Simulation summary

Br₆CdGeLi₂ (R3, no. 146) | DFT-PBEsol | theoretical direct gap Eg,dir 2.674 eV
CaSbNO2 (Ima2), on the lattice of SrSbNO2 | mBJ | theoretical direct gap Eg,dir 1.477 eV
Pb2SSe (I-42d) | DFT-r2SCAN | theoretical direct gap Eg,dir 0.848 eV [observed: PbS0.5Se0.5 (alloy, Fm-3m): band gap = 0.33 eV (300 K)]
AcInS₂ (P2₁/m, no. 11) | DFT-HSE06 | theoretical direct gap Eg,dir 2.174 eV
cesium bromide (CsBr) (P6₃/mmc, no. 194) | DD-PBE0 | theoretical direct gap Eg,dir 7.338 eV [observed: CsBr (Pm-3m): band gap = 7.3 eV]
ScGeSbSe4 (R3m) | HSEsol | theoretical direct gap Eg,dir 0.427 eV
CuNa₂O₂Rb (I4/mmm, no. 139), cell parameters taken from CsNa₂CuO₂ | DFT-HSE06 | theoretical direct gap Eg,dir 3.779 eV
aluminum nitride (AlN), under biaxial strain of -1.2% in the (101̄0) plane | DFT-r2SCAN | theoretical direct gap Eg,dir 5.031 eV [observed: unstrained AlN (hexagonal, P63mc): band gap = 6.3 eV]
NaBeP (P63/mmc) | DFT-PBEsol | theoretical direct gap Eg,dir 1.700 eV
Ag₄CsKRb₂S₄ (C2/m, no. 12), under biaxial strain of -1% in the (100) plane | GW (G₀W₀@r2SCAN) | theoretical direct gap Eg,dir 1.255 eV
GaInN₄Sc₂ (R3m, no. 160), +0.8% uniaxial strain parallel to [0001] | DFT-HSE06 | theoretical direct gap Eg,dir 2.586 eV
As₂CaO₈Pt (C2/m, no. 12) | TPSSh | theoretical direct gap Eg,dir 2.846 eV
BaSrCdF6 (Imm2) | BLYP | theoretical direct gap Eg,dir 4.468 eV
AlKSeTe (I2₁2₁2₁, no. 24), +2.4% uniaxial strain parallel to [010] | DFT-HSE06 | theoretical direct gap Eg,dir 3.306 eV | strain energy 2.193 meV/atom | uniaxial normal stress (compression negative) 0.897 GPa
AuRhO2 (R-3m), on the lattice of AuCoO2 | mBJ | theoretical direct gap Eg,dir 2.158 eV
Be₃MgSeTe₃ (R3m, no. 160), -0.8% uniaxial strain parallel to [0001] | RS-DDH | theoretical direct gap Eg,dir 2.649 eV